| Compound | Symmetry | Case | Method | Result | observed |
|---|---|---|---|---|---|
| BaCaNCl | R3m | - | DFT (PBE) | shear modulus (Hill average) 22.92 GPa; Young's modulus (Hill average) 59.06 GPa; elastic constant C11 79.72 GPa; elastic constant C12 33.64 GPa; elastic constant C13 25.67 GPa; elastic constant C33 89.18 GPa | - |
| Mg2ZnCdHg2Te6 | Pmm2 | (1,1) superlattice | PET-OMAD-S (machine-learned potential) | shear modulus (Hill average) 12.23 GPa; Young's modulus (Hill average) 33.29 GPa; Poisson's ratio (Hill average) 0.361; longitudinal speed of sound in a polycrystal 3.098 km/s; transverse speed of sound in a polycrystal 1.447 km/s; elastic Debye temperature 151.2 K | - |
| B2 KCl | Pm-3m | - | PET-OMAD-S (machine-learned potential) | shear modulus (Hill average) 11.32 GPa; Young's modulus (Hill average) 28.86 GPa; elastic constant C11 50.46 GPa; elastic constant C12 6.71 GPa; elastic constant C44 7.05 GPa; Poisson's ratio (Hill average) 0.274 | KCl (Fm-3m): Young's modulus 24.1 GPa, Poisson's ratio 0.259 (298.15 K); KCl (sylvite, Fm-3m): shear modulus 9.4 GPa (298 K, isotropic average) |
| FePtNi2 | Pmm2 | - | MACE-MPA-0 (machine-learned potential) | shear modulus (Hill average) 96.10 GPa; Young's modulus (Hill average) 250.6 GPa; highest zone-centre vibration of the computed cell 249.3 cm⁻¹; Poisson's ratio (Hill average) 0.304; longitudinal speed of sound in a polycrystal 5.284 km/s; transverse speed of sound in a polycrystal 2.806 km/s | - |
| Y6AlGaC2 | Fm-3m | 1 + 1 superlattice | SevenNet-l3i5 (machine-learned potential) | shear modulus (Hill average) 43.69 GPa; Young's modulus (Hill average) 111.1 GPa; Poisson's ratio (Hill average) 0.272; longitudinal speed of sound in a polycrystal 5.464 km/s; transverse speed of sound in a polycrystal 3.060 km/s; elastic Debye temperature 355.1 K | - |
| TaTiNb2Re4 | P2/m | (1,1) superlattice | MACE-MPA-0 (machine-learned potential) | shear modulus (Hill average) 115.1 GPa; Young's modulus (Hill average) 305.9 GPa; Poisson's ratio (Hill average) 0.329; longitudinal speed of sound in a polycrystal 5.481 km/s; transverse speed of sound in a polycrystal 2.766 km/s; elastic Debye temperature 366.4 K | - |
| Na2TaNbO6 | R3 | - | SevenNet-0 (machine-learned potential) | shear modulus (Hill average) 51.44 GPa; Young's modulus (Hill average) 133.7 GPa; elastic constant C11 199.2 GPa; elastic constant C12 70.42 GPa; elastic constant C13 69.25 GPa; elastic constant C33 184.6 GPa | - |
| AlGaP2 | P-4m2 | (1,1) superlattice | DFT (PBEsol) | shear modulus (Hill average) 47.66 GPa; Young's modulus (Hill average) 120.9 GPa; Poisson's ratio (Hill average) 0.268; Vickers hardness (empirical estimate) 7.196 GPa; longitudinal speed of sound in a polycrystal 6.857 km/s; transverse speed of sound in a polycrystal 3.859 km/s | - |